[r2SCAN] SrP₂ (001) (P2₁/c), 8.9-Å-thick slab (remark: doubtful: the cells may differ in a second way, such as a distortion that only some of them made, so their differences needn't come from the stated change): calculated band gap = 0.5 eV [experimental value: bulk SrP2 (P21/c): band gap = 1.3 eV (UV-vis spectroscopy)]
[r2SCAN] CdSbO₂Cl (010) (P2₁/m), 6.0-Å-thick slab: surface energy = 0.5 J/m²